PET-OMat-S (machine-learned potential) predicts that ruthenium iridium silicide (Ru2IrSi3) (P4/mmm, no. 123) has a volume of 13 Å³ per atom.
r2SCAN-L gives BeCd3TeSe3 (R3m, no. 160) a volume of 27 Å³ per atom.
PBEsol gives intermetallic V9Ir (C2/m, no. 12) a volume of 13 Å³ per atom.
SevenNet-0 (machine-learned potential) gives intermetallic MnPt4Co2Ni2 (Immm, no. 71) a volume of 13 Å³ per atom.
PET-OMat-S (machine-learned potential) predicts that Nb4Au (C2/m) has a volume of 18 Å³ per atom.
LDA+U predicts that LaLuCu2O6 (R32) has a volume of 11 Å³ per atom.
r2SCAN predicts that Cr3Si-type triniobium aluminide has a volume of 17 Å³ per atom.
r2SCAN gives intermetallic Fe6PdNi5 (Cmmm, no. 65) a volume of 12 Å³ per atom.
SevenNet-0 (machine-learned potential) predicts that neodymium scandium germanide (NdScGe) (I4/mmm, no. 139) has a volume of 25 Å³ per atom.
r2SCAN gives GaAlBP3 (P1, no. 1) a volume of 17 Å³ per atom.
PBEsol gives Zn2Hg3Se2Te3 (Cm, no. 8) a volume of 29 Å³ per atom.
PBEsol predicts that Ca2Bi2TeSe3Br2 (Cm, no. 8) has a volume of 31 Å³ per atom.
SevenNet-l3i5 (machine-learned potential) predicts that intermetallic NiCo3Ru (Cmcm, no. 63) has a volume of 11 Å³ per atom.
r2SCAN+D3(BJ) predicts that monoclinic molybdenum(IV) telluride has a volume of 26 Å³ per atom. As measured, MoTe2 (P63/mmc) has a volume of 24.96 Å³/atom (diffraction).
r2SCAN predicts that Mn6Fe6Pt2CoNi (I4mm, no. 107) has a volume of 13 Å³ per atom.
PET-OMat-S (machine-learned potential) predicts that intermetallic CrIr2 (Cmcm, no. 63) has a volume of 14 Å³ per atom.
PET-OMat-S (machine-learned potential) predicts that InGa3BP5 (Cm, no. 8) has a volume of 20 Å³ per atom.
rVV10 gives SnPt2STe3Se2 (Cm) (remark: doubtful: it relaxed to a cell whose proportions differ from the given one's by over 8%) a volume of 26 Å³ per atom.
PBEsol predicts that cesium protactinium fluoride (Cs2PaF7) (C2/c, no. 15) has a volume of 18 Å³ per atom. Experimentally, it has a volume of 18.07 Å³/atom (100 K, diffraction).
SevenNet-0+D3(BJ) (machine-learned potential) predicts that In3TeF7 (Cm, no. 8) has a volume of 23 Å³ per atom.
PET-OMat-S (machine-learned potential) gives Sr4AgPtPd6Al8 (I-42m) a volume of 21 Å³ per atom.
PBEsol predicts that GaB4As5 (Imm2, no. 44) has a volume of 15 Å³ per atom.
r2SCAN gives hafnium dioxide (HfO2) (P4/nbm, no. 125) a volume of 11 Å³ per atom. In the lab, HfO2 (P21/c) shows a volume of 11.53 Å³/atom (diffraction).
EAM (force field) gives Fe2PtNi (I4/mmm) a volume of 12 Å³ per atom.